YFe₂Si₂ (I4/mmm); LDA+U; mean atomic volume: 14.2 Å^3/atom
WFe₃ (Pm3̄m); OFR2; mean atomic volume: 11.5 Å^3/atom
Te₂As₂Se (R3̄m); r2SCAN+D3(BJ); mean atomic volume: 26.4 Å^3/atom
Zr₂N₂Te (P6₃/mmc), +1% biaxial strain in the (0001) plane; PET-MAD-S 1.6 (machine-learned potential); mean atomic volume: 17.0 Å^3/atom
Ag₂SnTe₃ (Cmc2₁); PET-OMat-S (machine-learned potential); mean atomic volume: 34.5 Å^3/atom
AlP (P4₂/mnm); LDA; mean atomic volume: 21.0 Å^3/atom
TaTiNb₄Si₄ (P4/m), +1% biaxial strain in the (001) plane; SOGGA; mean atomic volume: 15.5 Å^3/atom
Y3PdZn2 (P4/mmm); PBEsol; mean atomic volume: 21.4 Å^3/atom
MgZn₅S₃Te₃ (P3m1); r2SCAN; mean atomic volume: 24.6 Å^3/atom
ordered In₀.₇₅Al₀.₂₅P₀.₇₅Sb₀.₂₅ (Pmm2), +1% biaxial strain in the (100) plane; PET-OMat-S+D3(BJ) (machine-learned potential); mean atomic volume: 26.6 Å^3/atom
Ag₂MnSbS₄ (I4̄2m); PBEsol; mean atomic volume: 22.7 Å^3/atom
WTiSi₄ (P4/nmm); r2SCAN; mean atomic volume: 13.7 Å^3/atom
ZnMg₂ (I4/mcm); LDA; mean atomic volume: 18.6 Å^3/atom
MoRh6Ga (P4/mmm); LDA; mean atomic volume: 13.4 Å^3/atom
CdSe (R3m), -1% uniaxial strain along [1-100]; PET-MAD-S 1.6 (machine-learned potential); mean atomic volume: 28.8 Å^3/atom; vs measured: unstrained CdSe (P63mc): volume 28.05 Å³/atom (diffraction)
Hf₄CuZn (P4/mmm); HSE06; mean atomic volume: 19.5 Å^3/atom